DFT results

HSE gives bismuthyl fluoride (Cc) a heat of formation of -1.64 eV/atom. r2SCAN+rVV10 gives B2SeS2 (P2_1/m) a heat of formation of -0.35 eV/atom. HSE gives Na3Y(CO3)3 (Ama2) a heat of formation of -2.07 eV/atom. HSEsol gives LISe (P-3m1) a heat of formation of -0.94 eV/atom. r2SCAN+rVV10 gives SnGe4Te5 (P21/m) a heat of formation of -0.06 eV/atom. optB86b-vdW predicts that YAH (yttrium monoaluminate) has a heat of formation of -3.45 eV/atom. In experiments on YAlO3 (perovskite, Pnma), the formation enthalpy is -1813.4 kJ/mol (298 K). r²SCAN gives NaErS2 (R-3m) a heat of formation of -2.16 eV/atom. r2SCAN+rVV10 predicts that FeSbSe3 (R3m) has a heat of formation of -0.25 eV/atom. HSE predicts that Hf3TaON5 (P1) has a heat of formation of -1.88 eV/atom. r²SCAN gives WNi2Ir2 (C2/m) a heat of formation of -0.13 eV/atom. GGA-PBE predicts that GdCrBeB6 (Imm2) has a heat of formation of -0.41 eV/atom. r2SCAN+rVV10 gives Ca2AgBi (P21/m) a heat of formation of -0.70 eV/atom. GGA-PBEsol predicts that lanthanum iron oxide (R-3c) has a heat of formation of -2.47 eV/atom. When LaFeO3 (Pnma) is measured, the formation enthalpy is -1374 kJ/mol (298 K). r2SCAN+rVV10 predicts that Cs2Pa(O2)F5 (C2/c) has a heat of formation of -3.23 eV/atom. HSE predicts that KMnO2 (P2_1/m) has a heat of formation of -1.80 eV/atom. r2SCANh predicts that LiCuO2 (C2/m) has a heat of formation of -1.23 eV/atom.